Simulation summary

tetragonal GeSi9 (space group I-4, #82) | GFN1-xTB (tight binding) (remark: without LO-TO splitting) | top zone-centre optical mode 441 cm⁻¹
orthorhombic LaPb2NbO6 (space group Amm2, #38), +1.5% biaxial strain in the (001) plane | HSE06@PBE | calculated E_gap 3.98 eV
rock-salt germanium(II) sulfide, at 5 GPa | r²SCAN | volume 18.3 Å^3/atom [experiment: GeS (Pnma) at ambient pressure: volume 20.48 Å³/atom (diffraction)]
rhombohedral Nb3Mn3Al2 (space group R3m, #160) | rSCAN (remark: doubtful: it includes the strain energy of another functional's geometry) | enthalpy of formation -0.15 eV per atom
wurtzite boron monophosphide (space group P63mc, #186) | GGA-PBEsol | volume 11.6 Å^3/atom [experiment: BP (F-43m): volume 11.77 Å³/atom (diffraction)]
rhombohedral MgSiN2 (magnesium silicon nitride) (space group R3m, #160) | PBE+D3(BJ) | εs 9.2 [experiment: MgSiN2 (Pna21): static permittivity 10 (powder)]
trigonal InGaPAs (space group P3m1, #156), +3% biaxial strain in the (0001) plane | GGA-PBE | volume 26.3 Å^3/atom
rhombohedral Al2O3 (aluminum(III) oxide) (space group R3m, #160), -1.2% uniaxial strain along [0001] | GGA-PBEsol (remark: without LO-TO splitting) | top zone-centre optical mode 848 cm⁻¹ [experiment: unstrained Al2O3 (corundum, R-3c): highest zone-centre phonon 751 cm⁻¹ (ceramic, Raman backscattering)]
YAl5N6 (space group P2/m) | GGA-PBEsol | effective mass of electrons 0.42 mₑ
cubic Ba2AlTaO6 (barium aluminum tantalate) (space group Fm-3m, #225) | r²SCAN+rVV10 | volume 12.6 Å^3/atom
trigonal Ga6P5As (space group P3m1, #156), +6.75% shear strain between [0001] and [1-100] | PBE0@PBE | calculated minimum vertical band gap 2.413 eV
In2GaAlO6 (space group Cm), -2% biaxial strain in the (001) plane | LAK | harmonic mean of the directional hole effective masses 2.155 mₑ
GaS (gallium monosulfide), atomically thin sheet, +3% biaxial strain in its plane | r²SCAN | electron affinity 4.17 eV
CsCl-type thallium monobromide | PET-MAD-S 1.6 (machine-learned potential) | volume 32.2 Å^3/atom [experiment: volume 31.52 Å³/atom (diffraction)]
rhombohedral InGa3AlP5 (space group R3m, #160) | r²SCAN | εs 11.3
rhombohedral Pb2SnHfO6 (space group R3m, #160) | SevenNet-0 (machine-learned potential) | lowest zone-center optical phonon frequency (negative if imaginary) -88.63 cm⁻¹